Simulation summary

Compound, Space group, System, Method, Remark, Result, experiment
rhombohedral Y₆IrO₁₂, "R3̄, rhombohedral", "neutral oxygen vacancy (next to 4 Y), 38-atom simulation cell", DD-PBE0, -, calculated widest gap near the Fermi level 1.710 eV; calculated gap between filled and empty levels 1.710 eV; net spin moment of the cell 4 μB; largest spin moment on one atom 1.048 μB, -
AlB2-type yttrium diboride, "P6/mmm, hexagonal", -, HSE06, -, density of states within about 0.4 eV of the Fermi level 0.239 states/eV per atom, -
hexagonal In₇Ag, "P6̄m2, hexagonal", -, PET-OMat-S (machine-learned potential), doubtful: the cell and its end members may not have kept one structure, energy of mixing from Ag and In in the P63/mmc structure 23.38 meV/atom, -
LuMnO3, Pnma, -, HSE06, -, calculated gap between filled and empty levels 1.928 eV; largest spin moment on one atom 3.493 μB, "ordered moment 3.37 μB (for Mn, 8 K, neutron powder diffraction)"
(110) tetragonal MgSc₂Ir surface, "P4/mmm, tetragonal", 13.2-Å-thick slab, TM, doubtful: it includes the strain energy of another functional's geometry, surface energy 1.39 J/m², -
tetragonal Ta₂Nb₅Pd, "I4/mmm, tetragonal", -, r²SCAN-L, -, density of states within about 0.4 eV of the Fermi level 1.038 states/eV per atom, -
hexagonal Ca₃SiO₅ (tricalcium silicate), "P6₃mc, hexagonal", "chlorine dopant on an oxygen site (site 3 of 3), 1 of 20 replaced", r²SCAN+D3(BJ), doubtful: it includes the strain energy of another functional's geometry, substitution energy 5.12 eV, -
(101) tetragonal LaAgF₄ surface, "P4/mmm, tetragonal", 13.2-Å-thick slab, PBEsol, -, electron affinity 3.35 eV, -
(010) monoclinic IrIn surface, "C2/m, monoclinic", 8.9-Å-thick slab, HSE03, doubtful: it includes the strain energy of another functional's geometry, surface energy 1.33 J/m², -
tetragonal AgAlSiS₄, "I4̄, tetragonal", -, revM06, -, calculated widest gap near the Fermi level 5.683 eV; calculated gap between filled and empty levels 5.683 eV, -
Y2Rh2In, C2/m, "La substituting for Y, 1 in 12", HSE06, -, substitution energy 0.32 eV, -
monoclinic YPb₂SbO₆, "C2/m, monoclinic", "zirconium dopant on an yttrium site, 1 of 4 replaced", SCAN+rVV10, -, calculated widest gap near the Fermi level 2.671 eV; calculated gap between filled and empty levels 0.000 eV, -
cubic MoMnIrSi, "F4̄3m, cubic", -, PBEsol, -, net moment 0.54 μB per atom, -
Hf2Zr3CrN6, P-3m1, "Sc substituting for Zr (site 2 of 2), 1 in 9", PBEsol, doubtful, net spin moment of the cell 5.693 μB, -
ScCu3Ag2, R3m, -, MS-PBEl, doubtful: it includes the strain energy of another functional's geometry, energy of formation -0.18 eV per atom, -
akimotoite (magnesium metasilicate), -, "ruthenium dopant on a silicon site, 1 of 14 replaced", r²SCAN-L, -, calculated widest gap near the Fermi level 2.400 eV; calculated gap between filled and empty levels 0.748 eV, "undoped MgSiO3 (enstatite, Pbca): band gap 8.8 eV (300 K, normal-incidence specular reflectance)"
trigonal Hf₅SSe₉, "P3m1, trigonal", -, HSE06+D3(BJ), -, calculated widest gap near the Fermi level 1.143 eV; calculated gap between filled and empty levels 1.143 eV, -
tetragonal Fe₄Al₃Si, "P4/mmm, tetragonal", -, HSE06, -, net moment 0.23 μB per atom, -
monoclinic AsTe, "C2/m, monoclinic", -, r²SCAN+D3(BJ), -, lattice constant a 6.944 Å; lattice constant b 4.006 Å; lattice constant c 22.95 Å; density 6.323 g/cm³; mean distance to the nearest neighbour 2.802 Å; mean distance from As to its 3 nearest neighbours 2.748 Å, -
Ti2SnPtS8, P3m1, "neutral Ti vacancy (site 2 of 2), 36-atom cell, from the pure elements", r²SCAN+rVV10, -, defect formation energy 6.13 eV, -
La2AuCu2, P4/mbm, "Zn substituting for Cu, 1 in 12", PBEsol, -, density of states within about 0.4 eV of the Fermi level 0.823 states/eV per atom, -
triclinic Cd₅Hg₃Se₆Te₂, "P1, triclinic", "neutral mercury vacancy (next to 4 Se), 32-atom host supercell, chemical potentials taken from the elemental phases", MACE-MPA-0 (machine-learned potential), -, defect formation energy 0.97 eV, -
monoclinic Sc₄Al₃N₇, "C2/m, monoclinic", "neutral aluminum vacancy (site 2 of 2), 42-atom simulation cell", r2SCAN, "doubtful: the moment doesn't fit the electron count, so bands are partly filled on this k-mesh", net spin moment of the cell 1.488 μB; largest spin moment on one atom 0.298 μB, -
(010) orthorhombic Hf₂Nb₂CN₂ surface, "Imm2, orthorhombic", 11.1-Å-thick slab, vdW-DF3-opt1, -, calculated band gap 0.00 eV, -